Calculated properties

ZrSe2 (R-3m) by vdW-DF2 => V/N 29.1 Å³ per atom
LaSO (Cmce, orthorhombic), -2.4% biaxial strain in the (010) plane by DFT-r2SCAN => energy relative to the unstrained structure 12.58 meV/atom, half-trace of the in-plane stress tensor (compression negative) -4.347 GPa
Co4Pt4Ni (I4/mmm, tetragonal) by EAM (force field) => softest optical mode frequency at q = 0 (negative if unstable) 84.06 cm-1
In2Al4P3Sb3 (P3m1, trigonal), -1% biaxial strain in the (0001) plane by PET-MAD-S 1.6 (machine-learned potential) => V/N 26.1 Å³ per atom
PbZrO3 (lead zirconate) (P4mm, tetragonal) by optB86b-vdW => V/N 14.6 Å³ per atom; vs experiment: PbZrO3 (Pbam): volume 14.27 Å³/atom (100 K, diffraction)
C2N4O4Te3 (C2/c, monoclinic) by HSE06+D3 => V/N 18.9 Å³ per atom
Ge5Se6 (R-3m, rhombohedral), on the lattice of Sn5Se6 by vdW-DF2 => average DOS within approximately ±0.4 eV of the Fermi level 0.474 states/eV per atom
Rh4Zn3As (I4/mmm, tetragonal), on the lattice of Rh4Zn3Sb by optB86b-vdW => average DOS within approximately ±0.2 eV of the Fermi level 0.298 states/eV per atom
Zn2PbS3 (P-3m1) by DFT-r2SCAN => E_form -0.62 eV atom⁻¹
MgLaNi2As2 (P-3m1, trigonal) by PET-OMat-S (machine-learned potential) => E_form -0.79 eV atom⁻¹
BaMg4GeSi2 (P4/mmm, tetragonal) by SevenNet-0 (machine-learned potential) => V/N 23.4 Å³ per atom
hexagonal Gd2O3 (P-3m1), +1.6% biaxial strain in the (11-20) plane, other dimensions held by DFT-PBEsol => mean distance to the closest neighbouring atom 2.316 angstrom, min. Gd–1NN distance 2.245 angstrom, maximum distance from Gd to its first-shell neighbors 2.641 angstrom
CH6N4O4 (P2_1/c, monoclinic), at 2 GPa by r2SCAN+D3(BJ) (remark: doubtful) => hole effective mass (harmonic mean over directions) 2.164 m0
ScCsMo2O8 (P-3m1, trigonal) by DFT-r2SCAN (remark: doubtful) => hole effective mass (harmonic mean over directions) 3.522 m0
Ti6HfAl (P-6m2, hexagonal) by DFT-r2SCAN => V/N 17.7 Å³ per atom
Sc5Sb4Se (I4/m, tetragonal) by DFT-PBEsol => V/N 23.5 Å³ per atom